Computed values

We ran SevenNet-l3i5 (machine-learned potential) on trigonal HfMoSi₂C₄ (P3m1, No. 156) ((0001) plane strained biaxially by -1%) (remark: without LO-TO splitting) and found that its top optical phonon is 820 cm-1.

We ran DFT-HSE06 on KSbS2 (P-3m1) and found that its lowest optical phonon at the zone centre (negative if imaginary) is -47.08 cm⁻¹.

When triclinic CdAlGaSe₃Te (P1, No. 1) is calculated with PET-OMat-S (machine-learned potential), the elastic Debye temperature is 207.6 K.

We ran HISS on monoclinic Bi₄Te₄SeS (P2/m, No. 10) (same cell size and shape as Sn₄Te₄SeS) and found that its theoretical band gap is 0.61 eV.

We ran DFT (LDA) on orthorhombic CaInCl₃ (Cmcm, No. 63) (same cell size and shape as CaInBr₃) and found that its theoretical smallest direct gap is 3.389 eV.

We ran DFT-HSE06 on orthorhombic RuAu₃ (Cmmm, No. 65) and found that its bulk modulus is 187 GPa.

We ran MACE-MPA-0+D3(BJ) (machine-learned potential) on CdI2-type vanadium(II) iodide (P3̄m1, No. 164) (uniaxially strained by -1.5% along [11̄00]) and found that its volume is 32.2 Å³/atom.

We ran DFT-r2SCAN on C2GeSi5 (Pmm2) and found that its volume is 15.2 Å³/atom.

When rhombohedral Cd₅S₂Se₃ (R3m, No. 160) is calculated with Stillinger-Weber (force field) (remark: without LO-TO splitting), the top optical phonon is 367 cm-1.

We ran PET-MAD-S 1.6 (machine-learned potential) on orthorhombic NbVO₅ (Pmn2₁, No. 31) ((001) plane strained biaxially by +2.4%) and found that its volume is 13.5 Å³/atom.

We ran EAM (force field) on tetragonal TaW₃ (P4/mmm, No. 123) (remark: without LO-TO splitting) and found that its top optical phonon is 219 cm-1.

When orthorhombic InGa₃P₃As (Amm2, No. 38) is calculated with MACE-MPA-0+D3(BJ) (machine-learned potential), the volume is 22.3 Å³/atom.

When rhombohedral TlAsTe₂ (R3m, No. 160) is calculated with DFT-r2SCAN, the volume is 31.3 Å³/atom.

When rhombohedral RuCuAl₂ (R3m, No. 160) is calculated with HISS, the theoretical band gap is 0.00 eV.

When triclinic Zr₃Se₃S₂Te (P1, No. 1) is calculated with rVV10, the lowest optical phonon at the zone centre (negative if imaginary) is 59.76 cm⁻¹.

When K2TaNb5O16 (P1) is calculated with DFT-PBEsol (remark: doubtful: the cell isn't fully relaxed), the lowest optical phonon at the zone centre (negative if imaginary) is 64.70 cm⁻¹, the mean electronic relative permittivity is 5.293 and the long-wavelength refractive index (mean over directions) is 2.301.

We ran TASK on trigonal In₂GaAl₃P₆ (P31m, No. 157) and found that its mean electron mass is 0.33 m_e.

We ran GAM on tetragonal CaPdSi (P4/nmm, No. 129) and found that its volume is 20.4 Å³/atom.

As measured, YScO3 (Pnma) has a density of 4.931 g/cm³ (perovskite, from unit-cell volume). When perovskite yttrium orthoscandate is calculated with DFT-r2SCAN, the lattice constant a is 5.713 Å, the lattice constant b is 7.911 Å, the lattice constant c is 5.421 Å, the density is 4.931 g/cm³, the mean distance to the nearest neighbour is 2.116 Å and the shortest distance from Sc to another atom is 2.078 Å.

We ran DFT (LDA) on trigonal Ta₃V₂CN₄ (P3m1, No. 156) and found that its energy of formation is -1.27 eV/atom.

We ran DFT-r2SCAN on orthorhombic TaMoRhPt (Pmmm, No. 47) and found that its lattice constant a is 3.912 Å, its lattice constant b is 3.919 Å, its lattice constant c is 3.993 Å, its density is 15.60 g/cm³ and its mean distance to the nearest neighbour is 2.769 Å.

We ran DFT-r2SCAN on tetragonal Y₂NiN₂ (I4/mmm, No. 139) (remark: doubtful) and found that its resistivity from phonons at 300 K (in the basal plane) is 53.56 μΩ cm, its resistivity from phonons at 300 K (along c) is 16.45 μΩ cm, its electron-phonon coupling constant λ is 0.074 and its electrons' mean free path at 300 K is 27.29 nm.

In the lab, Sb2Se3 (Pnma) shows a volume of 27.09 Å³/atom (diffraction). We ran DFT-HSE06 on monoclinic antimony(III) selenide (Sb₂Se₃) (P2₁/m, No. 11) and found that its volume is 29.9 Å³/atom.

When KAlGeO4 (I-4) (on the lattice of KAlSiO4) is calculated with DFT-HSE06, the lowest optical phonon at the zone centre (negative if imaginary) is 108.0 cm⁻¹.

When monoclinic Na₂TiCrSe₄ (P2/m, No. 10) is calculated with DFT-HSE06 (remark: doubtful), the theoretical band gap is 1.07 eV.

When trigonal RbScSe₂ (P3̄m1, No. 164) is calculated with DFT-PBEsol, the bulk modulus is 43 GPa.

When cubic YCu₄In (F4̄3m, No. 216) is calculated with DFT-PBEsol, the shear modulus (Hill average) is 57.20 GPa, the Young's modulus (Hill average) is 147.7 GPa, the elastic constant C11 is 177.9 GPa, the elastic constant C12 is 87.93 GPa, the elastic constant C44 is 67.18 GPa and the Poisson's ratio (Hill average) is 0.291.

When orthorhombic Cd₅MgS₄Se₂ (Pmm2, No. 25) is calculated with DFT-r2SCAN, the volume is 26.0 Å³/atom.

We ran DFT (LDA) on LiNbOsSi (F-43m) and found that its longitudinal speed of sound in a polycrystal is 5.959 km/s, its transverse speed of sound in a polycrystal is 3.211 km/s and its elastic Debye temperature is 450.0 K.

We ran DFT-r2SCAN on rhombohedral Hg₇S₄Te₃ (R3m, No. 160) and found that its density is 7.604 g/cm³, its mean distance to the nearest neighbour is 2.653 Å, its lattice constant a is 4.384 Å, its lattice constant c is 75.38 Å and its mean distance from the Hg site to its 4 nearest neighbours is 2.694 Å.

When AgTaTe3 (Cmcm) is calculated with PET-OMat-S (machine-learned potential) (remark: without LO-TO splitting), the top optical phonon is 189 cm-1.

When rhombohedral MgZrN₂ (R3̄m, No. 166) is calculated with DFT-r2SCAN, the lattice constant a is 3.212 Å, the lattice constant c is 15.37 Å, the density is 5.207 g/cm³, the mean distance to the nearest neighbour is 2.238 Å, the shortest distance from N to its first shell of neighbours is 2.222 Å and the longest distance from N to its first shell of neighbours is 2.286 Å.